DFT results

vdW-DF-C09 gives TlGaSTe (P3m1) (+3% biaxial strain in the (0001) plane) a density of states within about 0.2 eV of the Fermi level of 0.092 states/eV per atom, an energy relative to the unstrained cell of 8.493 meV/atom and a mean in-plane stress, positive in tension of 1.589 GPa.

mTASK predicts that LaRuPbSi (No. 11) (+2% uniaxial deformation along [010]) has a density of states within about 0.2 eV of the Fermi level of 0.319 states/eV per atom.

DFT-HSE06 gives Mg2La2Sb2N (No. 139) a density of states within about 0.2 eV of the Fermi level of 0.270 states/eV per atom, a shear modulus (Hill average) of 41.93 GPa, a Young's modulus (Hill average) of 103.3 GPa, an elastic constant C11 of 113.2 GPa, an elastic constant C12 of 58.73 GPa and an elastic constant C13 of 24.19 GPa.

DFT-PBEsol predicts that Fe4CoPb2 (No. 166) has a density of states within about 0.2 eV of the Fermi level of 0.612 states/eV per atom, a spin polarisation near the Fermi level of -19.23 % and a largest spin moment on one atom of 2.543 μB.

M06-SX gives La3FeSn (No. 99) a density of states within about 0.2 eV of the Fermi level of 0.313 states/eV per atom.

DFT-r2SCAN predicts that Pd2BiTe (No. 187) (+2.4% uniaxial deformation along [1-100]) has a density of states within about 0.2 eV of the Fermi level of 0.490 states/eV per atom, a mean Fermi velocity of 6.001 10⁵ m/s, an energy relative to the unstrained cell of 2.443 meV/atom and a uniaxial stress, positive in tension of 1.472 GPa.

AM05 predicts that Ti2CuAl (No. 11) has a density of states within about 0.2 eV of the Fermi level of 0.755 states/eV per atom.

DFT-HSE06 predicts that Hf3Ti3CoSeS (No. 174) ((0001) biaxial strain, ε = -0.8%) has a density of states within about 0.2 eV of the Fermi level of 0.393 states/eV per atom, an energy relative to the unstrained cell of 1.574 meV/atom and a mean in-plane stress, positive in tension of -2.077 GPa.

SG4 predicts that AlGa (Cmcm) (remark: doubtful) has a density of states within about 0.2 eV of the Fermi level of 0.527 states/eV per atom and a mean Fermi velocity of 10.58 10⁵ m/s.

DFT-HSE06 gives Cr2FeGaN (No. 123) ((001) biaxial strain, ε = -1.2%) (remark: doubtful: the result may owe much to the strain of another method's geometry) a density of states within about 0.2 eV of the Fermi level of 0.352 states/eV per atom and a spin polarisation near the Fermi level of -29.75 %.

TM gives Ag3Pd2Sn (No. 5) a density of states within about 0.2 eV of the Fermi level of 0.351 states/eV per atom.

optB86b-vdW gives cubic trivanadium silicide (+1.5% uniaxial deformation along [111]) a density of states within about 0.2 eV of the Fermi level of 1.523 states/eV per atom.

DFT-HSE06 predicts that InTe2 (P-3m1) (-1% biaxial strain in the (10-10) plane) has a density of states within about 0.2 eV of the Fermi level of 0.481 states/eV per atom and a mean Fermi velocity of 8.495 10⁵ m/s.

r2SCAN+D3(BJ) gives Mo2ReSSe5 (No. 8) (at a pressure of 8 GPa) a density of states within about 0.2 eV of the Fermi level of 0.395 states/eV per atom.

MS1 predicts that FeZn7 (No. 225) has a density of states within about 0.2 eV of the Fermi level of 0.259 states/eV per atom, a spin polarisation near the Fermi level of -17.68 % and a largest spin moment on one atom of 2.167 μB.

PBEsol+SOC predicts that FeCu2Au (No. 166) has a density of states within about 0.2 eV of the Fermi level of 0.635 states/eV per atom, a largest spin moment on one atom of 2.610 μB and a largest orbital moment on one atom, in size of 0.083 μB.

TM predicts that SnTiSSe3 (Pm) has a density of states within about 0.2 eV of the Fermi level of 0.253 states/eV per atom.

r2SCAN+rVV10 predicts that PbWS2Se2 (P-3m1) (on the lattice of SnWS2Se2) has a density of states within about 0.2 eV of the Fermi level of 0.323 states/eV per atom.

DFT-PBEsol gives Ru2CoPtNi2 (P4mm) (on the lattice of Fe2CoPtNi2) a density of states within about 0.2 eV of the Fermi level of 1.204 states/eV per atom, a spin polarisation near the Fermi level of -11.91 %, a largest spin moment on one atom of 0.771 μB, a magnetocrystalline anisotropy (positive for an easy axis) of 0.008 meV/atom, a magnetocrystalline anisotropy per volume (positive for an easy axis) of 0.104 MJ/m³ and an orbital moment of the most magnetic element of 0.026 μB.

DFT-HSE06 gives LaCuPb (No. 186) a density of states within about 0.2 eV of the Fermi level of 0.141 states/eV per atom.

DFT-r2SCAN predicts that MgTaRh2 (No. 225) has a density of states within about 0.2 eV of the Fermi level of 0.719 states/eV per atom, a mean Fermi velocity of 3.309 10⁵ m/s, an elastic constant C11 of 188.7 GPa, an elastic constant C12 of 210.5 GPa and an elastic constant C44 of 90.65 GPa.

LAK predicts that HfTiP (No. 189) has a density of states within about 0.2 eV of the Fermi level of 0.810 states/eV per atom.

Experiment gives CrSe (P63/mmc) an ordered moment of 2.9 μB (powder, for Cr, in the basal plane, neutron diffraction). MS0 gives CrSe (chromium(II) selenide) (No. 194) a density of states within about 0.2 eV of the Fermi level of 0.367 states/eV per atom, a spin polarisation near the Fermi level of 93.84 % and a largest spin moment on one atom of 3.860 μB.

AM05 gives Y2W (No. 139) a density of states within about 0.2 eV of the Fermi level of 1.499 states/eV per atom and a mean Fermi velocity of 3.274 10⁵ m/s.

optB88-vdW predicts that Nb4V (I4/m) has a density of states within about 0.2 eV of the Fermi level of 1.605 states/eV per atom.

DFT (LDA) gives Hf3Zr3GaBi2 (P-62m) a density of states within about 0.2 eV of the Fermi level of 0.380 states/eV per atom.

HISS predicts that ScFeC2 (No. 38) ((001) biaxial strain, ε = -0.8%) has a density of states within about 0.2 eV of the Fermi level of 0.231 states/eV per atom, a spin polarisation near the Fermi level of -42.79 % and a largest spin moment on one atom of 1.973 μB.

DFT (LDA) predicts that Fe6InSb (P4/mmm) (+2.4% biaxial strain in the (001) plane) has a density of states within about 0.2 eV of the Fermi level of 0.973 states/eV per atom, a spin polarisation near the Fermi level of -71.25 %, a largest spin moment on one atom of 2.388 μB, a magnetocrystalline anisotropy (positive for an easy axis) of -0.079 meV/atom, a magnetocrystalline anisotropy per volume (positive for an easy axis) of -0.993 MJ/m³ and an orbital moment of the most magnetic element of 0.060 μB.

optB88-vdW predicts that SrMgPt4Sn2 (No. 166) has a density of states within about 0.2 eV of the Fermi level of 0.353 states/eV per atom.

DFT-PBEsol predicts that VIr2 (No. 63) has a density of states within about 0.2 eV of the Fermi level of 0.947 states/eV per atom.

WC predicts that MgTiVO4 (No. 8) (remark: not the ground state) has a density of states within about 0.2 eV of the Fermi level of 0.334 states/eV per atom, a spin polarisation near the Fermi level of 51.04 % and a largest spin moment on one atom of 2.002 μB.

DFT-PBEsol gives Ta2Nb2CN3 (No. 8) (-3% uniaxial deformation along [100]) a density of states within about 0.2 eV of the Fermi level of 0.309 states/eV per atom, an energy relative to the unstrained cell of 17.04 meV/atom and a uniaxial stress, positive in tension of -17.14 GPa.